{"compound": "L10 TiGa", "space_group": "P4/mmm, #123", "system": "(101) slab", "method": "DFT (r2SCAN)", "surface energy σ [J/m²]": 1.71}
{"compound": "Ca3YNi8", "space_group": "R3m, #160", "method": "DFT (r2SCAN)", "bulk modulus B0 [GPa]": 107}
{"compound": "M'-fergusonite ErTaO4", "method": "DFT (r2SCAN)", "G [GPa]": 79, "Young's modulus [GPa]": 203}
{"compound": "TaNbO4", "space_group": "I41, #80", "method": "DFT (r2SCAN)", "G [GPa]": 92, "Young's modulus [GPa]": 244}
{"compound": "SrPt2O6", "space_group": "P-31m", "method": "DFT (r2SCAN)", "formation energy from the elements [eV atom⁻¹]": -1.15}
{"compound": "Sn4Te3Se", "space_group": "P2/c", "method": "r²SCAN+rVV10", "bulk modulus B0 [GPa]": 41}
{"compound": "CrIn4", "space_group": "Im-3m, #229", "method": "DFT (r2SCAN)", "G [GPa]": 35, "Young's modulus [GPa]": 85}
{"compound": "Ba(N3)Cl", "space_group": "P21/m, #11", "system": "(001) slab", "method": "DFT (r2SCAN)", "ionization potential (IP) [eV]": 6.00}
{"compound": "CaBeO2", "space_group": "P3121", "method": "DFT (r2SCAN)", "net spin moment [μB/atom]": 0.00}
{"compound": "sulvanite Cu3VS4", "space_group": "P-43m, #215", "method": "hybrid DFT (HSE06)", "calculated bandgap [eV]": 2.03, "experiment": "band gap 1.3 eV (infrared absorption edge)"}
{"compound": "yavapaiite-type BaHf(PO4)2", "method": "r²SCAN0", "calculated minimum direct band gap [eV]": 8.08, "mass density [g/cm³]": 4.74, "energy above the lowest-energy combination of other phases [meV/atom]": -15}
{"compound": "chalcopyrite MgSiP2", "space_group": "I-42d, #122", "method": "a learned potential, harmonic, on a structure that the potential relaxed and DFT didn't", "wavenumber of the lowest-lying q = 0 optical phonon computed with an ML potential (negative for an unstable mode) [1/cm]": 129, "highest Γ-point phonon frequency without LO-TO splitting (machine-learning potential) [1/cm]": 496, "minimum phonon frequency over cell-doubling q-points with a machine-learned interatomic potential (negative values denote imaginary frequencies) [1/cm]": 86, "MLIP minimum phonon frequency ω_min (negative if imaginary, otherwise 0) [1/cm]": 0, "maximum phonon frequency (machine-learning potential) [1/cm]": 538, "average phonon frequency from a machine-learning interatomic potential [1/cm]": 302}
{"compound": "MnGaAl3", "space_group": "Imma", "method": "DFT (r2SCAN)", "G [GPa]": 51, "Young's modulus [GPa]": 127}
{"compound": "SnGe7Te8", "space_group": "Fm-3m, #225", "method": "r²SCAN+rVV10", "G [GPa]": 45, "Young's modulus [GPa]": 106}
{"compound": "MoMnP", "space_group": "Pnma", "method": "DFT (r2SCAN)", "mean atomic volume [A^3/atom]": 12.7}
{"compound": "Sc4NiAg3", "space_group": "P4/mmm", "method": "DFT (r2SCAN)", "G [GPa]": 34, "Young's modulus [GPa]": 90}